How well do first-principles methods describe Ba2ScRuO6 (Fm-3m)?

Lattice constant a: expt.: 8.121 Å (powder, combined neutron and synchrotron X-ray Rietveld refinement) | calculated: DFT (PBEsol) 8.11 Å